Compound & Symmetry & System & Functional & Volume [Å³ per atom] & experiment \\
\hline
Li4ZrS4 & I-42m & - & LDA & 20.6 & - \\
baddeleyite-type TiO2 & P21/c & +2% uniaxial strain along [010] & HSE06 & 9.7 & unstrained TiO2 (P21/c): volume = 8.68 Å³/atom (diffraction) \\